| Crystal | Space group | Theory | Volume per atom [Å³/atom] | observed |
|---|---|---|---|---|
| HgIn6Te4 | P-1 | r2SCAN+rVV10 | 30.4 | - |
| monoclinic Ba$_2$Nb$_2$O$_7$ | C2/m | r2SCAN meta-GGA | 20.4 | - |
| hexagonal Sr$_4$OCl$_6$ | P6$_3$mc | r2SCAN+rVV10 | 25.1 | volume 25.33 Å³/atom (293 K, diffraction) |
| Tl2ZrS3 | P21/m | r2SCAN+rVV10 | 25.3 | volume 25.30 Å³/atom (293 K, diffraction) |
| AgCuS | Pnma | r2SCAN meta-GGA | 17.8 | AgCuS (Pmc21): volume 17.63 Å³/atom (120 K, diffraction) |
| orthorhombic Au$_2$O(SeO$_3$)$_2$ | Pba2 | r2SCAN+rVV10 | 14.3 | volume 14.18 Å³/atom (diffraction) |
| rhombohedral CsLaS$_2$ | R-3m | r2SCAN+rVV10 | 32.3 | - |
| ZnMoO4 | P21/c | r2SCAN meta-GGA | 13.9 | ZnMoO4 (P-1): volume 14.27 Å³/atom (diffraction) |
| monoclinic Mg$_3$Nb$_2$O$_8$ | C2/m | r2SCAN meta-GGA | 11.8 | - |
| grattarolaite (Fe$_3$O$_3$(PO$_4$)) | - | r2SCAN+U | 11.6 | volume 11.54 Å³/atom (diffraction) |
| AgFeF4 | Cmcm | r2SCAN+U | 13.8 | - |